DFT results

When monoclinic Hg1 Mg1 Se2 (space group Pm) (under biaxial strain of +1% in the (001) plane) is calculated with DFT (PBEsol), the volume is 28 Å³/atom.

When cubic CuCo2O4 (copper cobaltite) (space group Fd-3m) (under biaxial strain of +0.8% in the (001) plane) is calculated with DFT (PBE), the volume is 10 Å³/atom.

When rhombohedral Fe1 Ni2 Pt1 (space group R-3m) (-0.5% axial strain in the [0001] direction) is calculated with DFT (PBEsol), the volume is 12 Å³/atom.

When rhombohedral C1 Si1 Ta1 V1 (space group R3m) is calculated with PET-MAD-S 1.6 (machine-learned potential), the volume is 13 Å³/atom.

When rhombohedral Al2 N1 P1 (space group R3m) (under biaxial strain of -1% in the (11-20) plane) is calculated with DFT-LDA, the volume is 14 Å³/atom.

When orthorhombic Cu1 Sn4 (space group Ccce) is calculated with DFT (PBE), the volume is 25 Å³/atom.

We ran r2SCAN meta-GGA on HfTiC2 (space group P4/mmm) and found that its volume is 11 Å³/atom.

When trigonal LaScO3 (lanthanum scandate) (space group P3m1) is calculated with DFT (PBE), the volume is 14 Å³/atom. Experimentally, LaScO3 (Pnma) has a volume of 13.31 Å³/atom (diffraction).

We ran PBE+D3(BJ) on rhombohedral Sb2 Se2 Te1 (space group R3m) (under biaxial strain of -1.5% in the (0001) plane) and found that its volume is 27 Å³/atom. In the lab, unstrained Sb2 Se2 Te1 (R3m) shows a volume of 28.79 Å³/atom (diffraction).

We ran PBE+U on monoclinic F1 O3 Te1 V1 (space group P21/m) and found that its volume is 14 Å³/atom.

We ran DFT (PBE) on monoclinic Al1 N2 Sc1 (space group C2/m) and found that its volume is 10 Å³/atom.

When hexagonal CoSe (cobalt(II) selenide) (space group P63/mmc) is calculated with DFT (PBEsol), the volume is 14 Å³/atom. Experimentally, it has a volume of 15.12 Å³/atom (diffraction).